First-principles data

formula & symmetry & experiment & theory & result \\
\hline
Bi₂Se₃ & Immm, no. 71 & Bi2Se3 (tetradymite, R-3m): band gap = 0.27 eV (298 K) & HSE & theoretical lowest direct bandgap 0.75 eV \\
Ca₂Cs₃Br₇ & I4/mmm, no. 139 & - & HSE & theoretical lowest direct bandgap 5.82 eV \\
Al₂LiSe₃I & Cm, no. 8 & - & HSE & theoretical lowest direct bandgap 3.35 eV \\
Cs2Au3TlSb2 & P-3m1 & - & GGA-PBEsol & theoretical lowest direct bandgap 0.76 eV \\
SrZnO2 & I-42d & SrZnO2 (Pnma): band gap = 3.95 eV (nanostructure, optical absorption edge) & HSE & theoretical lowest direct bandgap 3.59 eV; density 5.30 g/cc; decomposition energy (negative if stable) 88 meV/atom \\
Sr2Se2S & I41md & - & HSE & theoretical lowest direct bandgap 1.22 eV \\
ZnMgP & P3̄m1, no. 164 & - & HSE & theoretical lowest direct bandgap 0.79 eV \\
BiSI & Pnma, no. 62 & smallest direct gap = 1.63 eV (room-temperature photoluminescence peak), density = 6.87 g/cm³ (298 K, X-ray) & HSE06+D3 & theoretical lowest direct bandgap 2.45 eV; density 7.11 g/cc \\
PdAgCs₂Cl₅ & P4/mmm, no. 123 & - & HSE & theoretical lowest direct bandgap 2.73 eV; density 3.86 g/cc; decomposition energy (negative if stable) 9 meV/atom \\
RbH2Br2Cl & Imm2 & - & HSE & theoretical lowest direct bandgap 6.49 eV \\
SnHgTl₂Se₄ & I4̄2m, no. 121 & band gap = 1.26 eV & HSE & theoretical lowest direct bandgap 1.13 eV \\
Ti₂ZrO₆ & I4̄2d, no. 122 & - & r²SCAN & theoretical lowest direct bandgap 2.73 eV \\
WTeO₅ & Cc, no. 9 & - & HSE & theoretical lowest direct bandgap 3.56 eV \\
MoO₃H & P1, no. 1 & - & HSE & theoretical lowest direct bandgap 1.64 eV \\
ordered In₀.₅Al₀.₅Sb & P3m1, no. 156 & - & HSE & theoretical lowest direct bandgap 1.14 eV \\
NaBiC₂O₆ & C2/c, no. 15 & - & HSE & theoretical lowest direct bandgap 5.22 eV; theoretical band gap in the presence of spin-orbit coupling 4.32 eV; density 4.48 g/cc; decomposition energy (negative if stable) 9 meV/atom \\
RePbO₄Cl & Pmn2₁, no. 31 & - & HSE & theoretical lowest direct bandgap 4.48 eV \\
C₁₀H₈ & P2₁/c, no. 14 & band gap = 5.5 eV (upper end of the quoted range of measured gaps) & HSE & theoretical lowest direct bandgap 3.98 eV \\
CdAsS3 & C2/m & - & HSE & theoretical lowest direct bandgap 2.89 eV \\
CaCd(SeCN)4 & C2 & - & HSE & theoretical lowest direct bandgap 3.66 eV \\
Cd₂Mg₂KAs₃ & P4̄m2, no. 115 & - & HSE & theoretical lowest direct bandgap 1.17 eV \\
YP₁₂I₃ & P1̄, no. 2 & - & HSE & theoretical lowest direct bandgap 0.53 eV \\
HgAs₂O₆ & P3̄1m, no. 162 & - & HSE & theoretical lowest direct bandgap 3.44 eV; theoretical band gap in the presence of spin-orbit coupling 2.54 eV \\
ReLiO₄ & F4̄3m, no. 216 & - & HSE & theoretical lowest direct bandgap 6.15 eV \\